First-principles data

According to HSE06, triclinic Ga₃AlO₆ [#2] has a computed minimum vertical gap between the valence and conduction bands of 4.62 eV and a computed band gap with SOC of 4.59 eV. Experimentally, Al0.5Ga1.5O3 (alloy, monoclinic beta, C2/m) has a band gap of 5.15 eV (film, XPS energy loss onset).
According to HSE06, AgOCN [P21/m] has a computed minimum vertical gap between the valence and conduction bands of 4.68 eV and a computed band gap with SOC of 4.42 eV.
At the HSE06 level, tetragonal InAl₃P₄ [#121] shows a computed minimum vertical gap between the valence and conduction bands of 2.39 eV, a computed band gap with SOC of 2.33 eV, a density of 3.06 g/cm^3 and a ΔE vs. competing phases of 5 meV atom⁻¹.
According to HSEsol, orthorhombic CdSe₂ [#61] has a computed minimum vertical gap between the valence and conduction bands of 1.40 eV, a density of 6.18 g/cm^3 and a ΔE vs. competing phases of 61 meV atom⁻¹.
According to HSE06, tetragonal Pb₄HfTiO₈ [#117] has a computed minimum vertical gap between the valence and conduction bands of 3.08 eV, a computed band gap with SOC of 2.89 eV, a density of 8.16 g/cm^3 and a ΔE vs. competing phases of 11 meV atom⁻¹.
According to HSE06+D3, orthorhombic Ag₂SnTeSe₂ [#36] has a computed minimum vertical gap between the valence and conduction bands of 0.86 eV, a density of 6.05 g/cm^3 and a ΔE vs. competing phases of 86 meV atom⁻¹.
According to HSE06, tetragonal K₂MgH₄ [#139] has a computed minimum vertical gap between the valence and conduction bands of 4.92 eV, a density of 1.61 g/cm^3 and a ΔE vs. competing phases of -6 meV atom⁻¹.
At the HSE06 level, cubic TiO₂ [#225] shows a computed minimum vertical gap between the valence and conduction bands of 3.35 eV. In experiments on TiO2 (anatase, I41/amd), the smallest direct gap is 3.98 eV (experiment quoted from earlier work).
At the HSE06 level, CaFe2O4-type BaDy₂O₄ (remark: 4f levels left out) shows a computed minimum vertical gap between the valence and conduction bands of 4.75 eV.
At the HSE06 level, double perovskite Ba₂InTaO₆ shows a computed minimum vertical gap between the valence and conduction bands of 5.97 eV, a computed band gap with SOC of 5.88 eV, a density of 7.77 g/cm^3 and a ΔE vs. competing phases of -65 meV atom⁻¹.
According to HSE06, trigonal HgSnSe₂ [#156] has a computed minimum vertical gap between the valence and conduction bands of 0.88 eV.
According to HSE06, monoclinic As₂O₅ [#15] has a computed minimum vertical gap between the valence and conduction bands of 3.96 eV, a density of 4.75 g/cm^3 and a ΔE vs. competing phases of 36 meV atom⁻¹. As measured, As2O5 (amorphous) has a density of 4.32 g/cm³ (298 K).
At the HSE06 level, PtSnTe [Pca21] shows a computed minimum vertical gap between the valence and conduction bands of 0.37 eV, a density of 10.64 g/cm^3 and a ΔE vs. competing phases of -110 meV atom⁻¹.
At the HSE06 level, monoclinic Ba₂AuP [#11] shows a computed minimum vertical gap between the valence and conduction bands of 1.08 eV.
According to r2SCANh, orthorhombic Ge₅Si [#20] has a computed minimum vertical gap between the valence and conduction bands of 1.26 eV, a computed band gap with SOC of 1.21 eV, a density of 5.34 g/cm^3 and a ΔE vs. competing phases of 193 meV atom⁻¹.
At the r2SCAN level, Rh2TeO6 [Pnnm] shows a computed minimum vertical gap between the valence and conduction bands of 0.77 eV.